First-principles data

VMo8 (space group I4/mmm) by SevenNet-0 (machine-learned potential) => stiffness matrix element C44 3.71 GPa, Poisson's ratio (Voigt–Reuss–Hill average) 0.470, polycrystalline longitudinal sound velocity 5.242 km s⁻¹, shear sound speed (polycrystalline) 1.254 km s⁻¹, elastic-constant Debye temperature TD 170.6 K
C3Nb2VW (space group R3m) by PET-MAD-S 1.6 (machine-learned potential) => stiffness matrix element C44 50.58 GPa, Poisson's ratio (Voigt–Reuss–Hill average) 0.339, polycrystalline longitudinal sound velocity 6.120 km s⁻¹, shear sound speed (polycrystalline) 3.022 km s⁻¹, elastic-constant Debye temperature TD 445.6 K
GeO5Sc2 (space group I4_1/amd) by MACE-MPA-0 (machine-learned potential) => stiffness matrix element C44 68.75 GPa, highest Γ-point phonon frequency of the simulation cell 818.4 cm⁻¹, Poisson's ratio (Voigt–Reuss–Hill average) 0.292, polycrystalline longitudinal sound velocity 8.069 km s⁻¹, shear sound speed (polycrystalline) 4.376 km s⁻¹, elastic-constant Debye temperature TD 610.1 K
ordered Ba0.5Sr0.5ZnSi0.5Sn0.5 (space group P3m1) by MACE-MPA-0 (machine-learned potential) => stiffness matrix element C44 26.21 GPa, Poisson's ratio (Voigt–Reuss–Hill average) 0.253, polycrystalline longitudinal sound velocity 3.800 km s⁻¹, shear sound speed (polycrystalline) 2.185 km s⁻¹, elastic-constant Debye temperature TD 237.4 K
Ga11Ti4Zn (space group P4mm) by SevenNet-l3i5 (machine-learned potential) => stiffness matrix element C44 21.69 GPa, Poisson's ratio (Voigt–Reuss–Hill average) 0.386
AlCuMg2 (space group P4mm) by EAM (force field) => stiffness matrix element C44 24.03 GPa, Poisson's ratio (Voigt–Reuss–Hill average) 0.351, polycrystalline longitudinal sound velocity 5.252 km s⁻¹, shear sound speed (polycrystalline) 2.519 km s⁻¹, elastic-constant Debye temperature TD 319.7 K
Al2In3N2P3 (space group R3m) by PET-OMat-S (machine-learned potential) => stiffness matrix element C44 21.96 GPa, Poisson's ratio (Voigt–Reuss–Hill average) 0.322, Vickers hardness HV from an empirical formula 5.057 GPa, polycrystalline longitudinal sound velocity 5.414 km s⁻¹, shear sound speed (polycrystalline) 2.772 km s⁻¹, elastic-constant Debye temperature TD 341.8 K
BaGa4Pt2Rh (space group R-3m) by MACE-MPA-0 (machine-learned potential) => stiffness matrix element C44 39.46 GPa, Poisson's ratio (Voigt–Reuss–Hill average) 0.314, polycrystalline longitudinal sound velocity 3.609 km s⁻¹, shear sound speed (polycrystalline) 1.879 km s⁻¹, elastic-constant Debye temperature TD 231.5 K
ordered HgSe0.2Te0.8 (space group I-4) by PET-MAD-S 1.6 (machine-learned potential) => stiffness matrix element C44 18.93 GPa, highest Γ-point phonon frequency of the simulation cell 153.7 cm⁻¹, Poisson's ratio (Voigt–Reuss–Hill average) 0.366, polycrystalline longitudinal sound velocity 2.675 km s⁻¹, shear sound speed (polycrystalline) 1.229 km s⁻¹, elastic-constant Debye temperature TD 126.8 K
chalcopyrite AgGaSe2 (space group I-42d) by HSE06 => stiffness matrix element C44 25.53 GPa, Poisson's ratio (Voigt–Reuss–Hill average) 0.341, polycrystalline longitudinal sound velocity 3.825 km s⁻¹, shear sound speed (polycrystalline) 1.878 km s⁻¹, elastic-constant Debye temperature TD 214.5 K [measured: C44 21.2 GPa (inelastic neutron scattering), Debye temperature 156 K (chalcopyrite)]
Hf2IrTa (space group P4/mmm) by PBEsol => stiffness matrix element C44 104.8 GPa
AgNTi2Zr (space group P4/mmm) by PET-MAD-S 1.6 (machine-learned potential) => stiffness matrix element C44 53.27 GPa, Poisson's ratio (Voigt–Reuss–Hill average) 0.328
AuGa2Pt (space group P-3m1) by MACE-MPA-0 (machine-learned potential) => stiffness matrix element C44 33.56 GPa, Poisson's ratio (Voigt–Reuss–Hill average) 0.398
AlCuF6 (space group R-3) by SevenNet-l3i5 (machine-learned potential) => stiffness matrix element C44 57.65 GPa, Poisson's ratio (Voigt–Reuss–Hill average) 0.101, polycrystalline longitudinal sound velocity 5.056 km s⁻¹, shear sound speed (polycrystalline) 3.369 km s⁻¹, elastic-constant Debye temperature TD 485.9 K
H6LiRb2Rh (space group P-3m1) by PET-OMat-S (machine-learned potential) => stiffness matrix element C44 3.89 GPa, Poisson's ratio (Voigt–Reuss–Hill average) 0.235
ordered Hf0.2Zr0.8C (space group I4/mmm) by PET-OMat-S (machine-learned potential) => stiffness matrix element C44 147.0 GPa, Poisson's ratio (Voigt–Reuss–Hill average) 0.212, polycrystalline longitudinal sound velocity 7.481 km s⁻¹, shear sound speed (polycrystalline) 4.522 km s⁻¹, elastic-constant Debye temperature TD 633.7 K